{"formula": "CdBe4Te5", "sg": "I-4m2, No. 119", "xc": "r²SCAN", "atomic volume [Å3/atom]": 25}
{"formula": "InSn2Bi", "sg": "Pmmn", "xc": "r2SCAN+rVV10", "atomic volume [Å3/atom]": 28}
{"formula": "CsBa3Ga5Se10Cl2", "sg": "P1, No. 1", "xc": "r2SCAN+rVV10", "atomic volume [Å3/atom]": 28}
{"formula": "full-Heusler Ni2ZrSn", "expt.": "volume 15.45 Å³/atom (diffraction)", "xc": "r²SCAN", "atomic volume [Å3/atom]": 15}
{"formula": "gaspéite (nickel(II) carbonate)", "expt.": "volume 8.98 Å³/atom (diffraction)", "xc": "r²SCAN", "atomic volume [Å3/atom]": 9}
{"formula": "IrMo7Se16", "sg": "P1", "xc": "r2SCAN+rVV10", "atomic volume [Å3/atom]": 21}
{"formula": "Mg6TiO8", "sg": "Fm-3m, No. 225", "xc": "HSE", "atomic volume [Å3/atom]": 10}
{"formula": "YMn2Ge2", "sg": "I4/mmm, No. 139", "case": "no spin", "xc": "r²SCAN", "atomic volume [Å3/atom]": 16}
{"formula": "NiRu2Al3", "sg": "Cmmm, No. 65", "xc": "r²SCAN", "atomic volume [Å3/atom]": 13}
{"formula": "CaB2C6", "sg": "Fmm2", "xc": "HSEsol", "atomic volume [Å3/atom]": 11}
{"formula": "lanthanum digermanide", "sg": "Cmcm, No. 63", "xc": "r²SCAN", "atomic volume [Å3/atom]": 25}
{"formula": "PtO", "sg": "P42/mmc", "expt.": "volume 12.34 Å³/atom (diffraction)", "xc": "r²SCAN", "atomic volume [Å3/atom]": 13}
{"formula": "Ti2PtAl", "sg": "I4/mmm, No. 139", "xc": "r²SCAN", "atomic volume [Å3/atom]": 16}
{"formula": "HoPdGa4", "sg": "Cmcm, No. 63", "xc": "BEEF-vdW", "atomic volume [Å3/atom]": 19}
{"formula": "sodium hexafluorochromate(III)", "sg": "P2_1/c, No. 14", "expt.": "volume 12.39 Å³/atom (diffraction)", "xc": "r²SCAN", "atomic volume [Å3/atom]": 12}
{"formula": "VCoAl", "sg": "Cmcm, No. 63", "xc": "GGA-PBEsol", "atomic volume [Å3/atom]": 12}
{"formula": "potassium iron trifluoride", "sg": "Cmmm, No. 65", "expt.": "KFeF3 (Pm-3m): volume 13.98 Å³/atom (diffraction)", "xc": "r2SCAN+U", "atomic volume [Å3/atom]": 14}
{"formula": "Ga2SiSe", "sg": "I-42d", "xc": "r²SCAN", "atomic volume [Å3/atom]": 23}
{"formula": "LaMgAl4", "sg": "F-43m, No. 216", "xc": "r²SCAN", "atomic volume [Å3/atom]": 21}
{"formula": "Hg4TeSe3", "sg": "Pmn2_1, No. 31", "xc": "r2SCAN+rVV10", "atomic volume [Å3/atom]": 30}
{"formula": "Co4Zn", "sg": "I4/m, No. 87", "xc": "r²SCAN", "atomic volume [Å3/atom]": 11}
{"formula": "barium hexafluorotitanate", "sg": "R-3m, No. 166", "xc": "HSE", "atomic volume [Å3/atom]": 15}
{"formula": "Zr4Cu2In5", "sg": "P2/m, No. 10", "xc": "r²SCAN", "atomic volume [Å3/atom]": 20}
{"formula": "PbGa8Si7O28", "sg": "P1", "xc": "r²SCAN", "atomic volume [Å3/atom]": 11}
{"formula": "PbSc2O2", "sg": "I4/mmm, No. 139", "xc": "r2SCAN+rVV10", "atomic volume [Å3/atom]": 17}
{"formula": "Ti2Cu3", "sg": "P4/nmm, No. 129", "expt.": "volume 13.67 Å³/atom (diffraction)", "xc": "r²SCAN", "atomic volume [Å3/atom]": 14}
{"formula": "Ir3Si", "sg": "I4/mcm, No. 140", "xc": "r²SCAN", "atomic volume [Å3/atom]": 14}
{"formula": "Zr18BeC12", "sg": "Cm", "case": "no spin", "xc": "r²SCAN", "atomic volume [Å3/atom]": 15}
{"formula": "NdPdP", "sg": "P63/mmc", "expt.": "volume 19.54 Å³/atom (293 K, diffraction)", "xc": "r²SCAN", "atomic volume [Å3/atom]": 20}
{"formula": "Zr5Si4", "sg": "P2_1/c, No. 14", "case": "no spin", "xc": "r²SCAN", "atomic volume [Å3/atom]": 19}
{"formula": "RbSn3As3", "sg": "Pnma", "xc": "HSE", "atomic volume [Å3/atom]": 32}
{"formula": "Sc3In2Ga", "sg": "P4/mmm", "xc": "r²SCAN", "atomic volume [Å3/atom]": 21}